Simulation summary

Crystal & Symmetry & Case & Functional & Remark & Result & experiment \\
\hline
yellow-phase CsPbI$_3$ & - & based on the r²SCAN-rVV10 crystal structure & HSE06 & - & theoretical direct gap E$_g$^dir 3.25 eV & - \\
tetragonal SrC2 & I4/mmm & - & vdW-DF-cx & - & volume per atom 19 A^3/atom & volume = 19.09 Å³/atom (diffraction) \\
CdCl2-type NiCl2 & R-3m & - & revPBE & it relaxed far from the starting structure & magnetization M 0.7 μB per atom & - \\
Li$_2$SO$_4$·H$_2$O & P2$_1$, monoclinic & structure relaxed at the r²SCAN level & G₀W₀@r2SCAN & - & theoretical direct gap E$_g$^dir 9.80 eV & - \\
La3Te4 & I-43d & - & optB88-vdW & - & lattice constant a 9.694 Å & a = 9.621 Å (Th3P4 type) \\
tetragonal spinel LiZnNbO$_4$ & - & - & LDA & - & lattice constant a 5.986 Å; c 8.237 Å & a = 6.098 Å (tetragonally distorted spinel) \\
Cs$_2$In$_2$(Te$_4$O$_{10}$)(TeO$_3$)$_2$ & P-1, triclinic & - & optB88-vdW & - & volume per atom 18 A^3/atom & volume = 17.95 Å³/atom (298 K, diffraction) \\
Co$_3$Al$_2$Si$_3$O$_{12}$ & Ia-3d, cubic & - & r2SCAN+D4 & - & volume per atom 9 A^3/atom & volume = 9.40 Å³/atom (diffraction) \\
α-CaSiN$_2$ & - & - & B3LYP & - & theoretical direct gap E$_g$^dir 5.13 eV & optical gap = 4.16 eV (orthorhombic, powder, diffuse reflection spectrum) \\
BaSnS$_2$ (barium tin sulfide) & P2$_1$/c, monoclinic & - & PBEsol & - & theoretical electronic band gap 1.6 eV & band gap = 2.4 eV (monoclinic) \\
Rh & - & - & LAK & - & lattice constant a 3.870 Å & a = 3.804 Å (cF4) \\
BeAl$_6$O$_{10}$ (beryllium aluminum oxide) & P2$_1$/c, monoclinic & - & r2SCAN & - & theoretical electronic band gap 6.4 eV & - \\
BaCuB$_2$O$_5$ & C2, monoclinic & - & HSE06 & - & lattice constant a 6.462 Å; unit cell dimension b 9.180 Å; c 4.066 Å; interaxial angle β 96.28 ° & a = 6.485, b = 9.165, c = 3.971 Å (on the paper's own axes) \\
orthorhombic GdScO$_3$ & - & - & BEEF-vdW & - & lattice constant a 5.798 Å; unit cell dimension b 8.043 Å; c 5.538 Å & a = 5.745, b = 7.931, c = 5.481 Å (orthorhombic perovskite, Pnma setting, powder X-ray diffraction, on the paper's own axes) \\
Cs$_2$W$_3$O$_9$(TeO$_3$) & P6$_3$, hexagonal & - & PBE & - & lattice constant a 7.409 Å; c 12.920 Å & a = 7.328, c = 12.408 Å (296 K, diffraction) \\
MnPSe$_3$ & R-3, rhombohedral & - & r2SCAN & - & spin moment at the Mn site 4.40 Bohr magnetons & ordered moment = 3.6 μB (for Mn, 1.5 K, neutron powder diffraction) \\